According to PBEsol, Ca3NSb (Pm-3m) has a bulk modulus of 62 GPa.

At the GW (G₀W₀@PBE) level, BN (F-43m) (-0.5% biaxial strain in the (001) plane) shows a calculated smallest direct gap of 11.06 eV. As measured, BN (hexagonal (layered), P63/mmc) has a smallest direct gap of 6.42 eV (film, 300 K, photocurrent excitation spectroscopy).

At the PBEsol level, zincblende AlAs shows a bulk modulus of 72 GPa. Experiment gives AlAs (F-43m) a bulk modulus of 74 GPa (X-ray diffraction in a diamond anvil cell).

At the revPBE level, NbTaC2 (P4/nmm) (remark: doubtful: it includes the strain energy of another functional's geometry) shows a formation energy of -0.63 eV/atom.

According to PBEsol, trigonal AlBN₂ (P3m1, no. 156) (-2.25% uniaxial deformation along [1-100]) has an electron effective mass of 0.49 m_e.

At the PBEsol level, trigonal Ti₂ZrC₃ (P-3m1, no. 164) shows a density of 5.689 g/cm³, a mean distance to the nearest neighbour of 2.197 Å, a lattice constant a of 3.136 Å, a lattice constant c of 7.640 Å and a mean distance from the Ti site to its 6 nearest neighbours of 2.180 Å.

According to PBEsol, defect chalcopyrite HgGa₂Te₄ (I-4, no. 82) has an elastic constant C33 of 47.69 GPa, an elastic constant C44 of 25.39 GPa, a Poisson's ratio (Hill average) of 0.260, a longitudinal speed of sound in a polycrystal of 2.909 km/s, a transverse speed of sound in a polycrystal of 1.657 km/s and an elastic Debye temperature of 174.0 K.

At the MACE-MPA-0 (machine-learned potential) level, monoclinic TaWMo₂ (P2/m, no. 10) (remark: without LO-TO splitting) shows a highest zone-center phonon of 225 cm-1.